Task: estimate the DFT-PBEsol result for fluorite-type SrCl₂ (-0.5% equibiaxial strain in (110)).
Answer: lowest optical phonon at the zone centre (negative if imaginary) 140.9 cm⁻¹, mean lattice thermal conductivity at 300 K 2.911 W/(m K) and mean lattice thermal conductivity at 300 K with a single isotope of each element 2.934 W/(m K)
Experimentally, unstrained SrCl2 (Fm-3m) has a thermal conductivity of 2.3 W/(m K) (300 K).

Q: What does WC give for rocksalt ZnSe (remark: doubtful)?
A: The density of states within about 0.2 eV of the Fermi level is 0.292 states/eV per atom.

Q: What does DFT-PBEsol give for rock-salt CsF (Fm-3m)?
A: The volume is 26.4 Å³/atom.
As measured, it has a volume of 27.11 Å³/atom (diffraction).

Task: estimate the DFT-PBE result for rocksalt LaTe.
Answer: density of states within about 0.2 eV of the Fermi level 0.702 states/eV per atom, mean Fermi velocity 6.542 10⁵ m/s, shear modulus (Hill average) 20.20 GPa, Young's modulus (Hill average) 54.27 GPa, elastic constant C11 143.5 GPa and elastic constant C12 14.73 GPa

Task: estimate the DFT-PBEsol result for wurtzite ZnS (P6₃mc, No. 186) (-2% equibiaxial strain in (112̄0)).
Answer: strain normal to the (11-20) plane 1.977 %

Q: What does PET-OMAD-S+D3(BJ) (machine-learned potential) give for Al₂GaN₃ (P3m1, No. 156)?
A: The mean lattice thermal conductivity at 300 K is 142.0 W/(m K), the lattice thermal conductivity across the c axis at 300 K is 167.5 W/(m K), the lattice thermal conductivity along the c axis at 300 K is 91.03 W/(m K) and the mean lattice thermal conductivity at 300 K with a single isotope of each element is 150.0 W/(m K).

Q: What does DFT-PBEsol give for θ-TaN (P-6m2) (+1.5% uniaxial strain along [1-100])?
A: The density of states within about 0.2 eV of the Fermi level is 0.033 states/eV per atom, the energy relative to the unstrained cell is 4.246 meV/atom and the uniaxial stress, positive in tension is 8.581 GPa.

Task: estimate the SCAN result for antifluorite Na₂Te (-0.8% uniaxial deformation along [110]).
Answer: computed band gap 2.63 eV

Q: What does rev-vdW-DF2 give for AlGaP₂ (P3m1, No. 156) (+1% equibiaxial strain in (0001))?
A: The volume is 20.9 Å³/atom.

Task: estimate the DFT-PBEsol result for Al₂AsSb (P4̄m2, No. 115) (-1% equibiaxial strain in (001)).
Answer: elastic constant C33 98.99 GPa, elastic constant C44 42.44 GPa, energy relative to the unstrained cell 1.546 meV/atom, mean in-plane stress, positive in tension -0.960 GPa, Poisson's ratio (Hill average) 0.278 and longitudinal speed of sound in a polycrystal 5.189 km/s

Q: What does r²SCANh give for wurtzite InN (P6₃mc, No. 186) (+3% equibiaxial strain in (0001)) (remark: doubtful: the step to a band edge, which was taken from another method's bands, may not hold here)?
A: The computed smallest direct gap is 0.504 eV.
In the lab, unstrained InN (wurtzite, P63mc) shows a band gap of 0.7 eV (298 K, approximate).

Task: estimate the DFT-PBEsol result for H-phase AlTi₂N.
Answer: resistivity from phonons at 300 K (in the basal plane) 16.56 μΩ cm, resistivity from phonons at 300 K (along c) 22.42 μΩ cm, electron-phonon coupling constant λ 0.266 and electrons' mean free path at 300 K 8.685 nm
Experiment gives it a resistivity of 35.002 μΩ cm (MAX phase, polycrystal, conductivity of a pellet) and a resistivity of 25 μΩ cm (MAX phase, 300 K, residual resistivity ratio 8.5).